First-principles data

formula & symmetry & system & theory & remark & result & measured \\
\hline
L12 VRh$_{3}$ & - & (111)-plane biaxial strain: +2.4% & r2SCAN & - & V/N 14.0 Å^3/atom & unstrained VRh3 (Pm-3m): volume = 13.55 Å³/atom (diffraction) \\
cobalt antimonate & #162 & - & N12 & - & compression modulus 143 GPa & - \\
ordered SnVS$_{0.5}$Se$_{3.5}$ & #156 & - & r2SCAN+D3(BJ) & - & density of states within about 0.4 eV of the Fermi energy 0.391 states/eV per atom; spin polarization near the Fermi level 30.19 %; maximum site-projected spin moment 1.553 Bohr magnetons & - \\
intermetallic RuNi$_{5}$ & #38 & - & HSE06 & doubtful: it includes the strain energy of another functional's geometry & ΔE$_{f}$ 0.04 eV per atom & - \\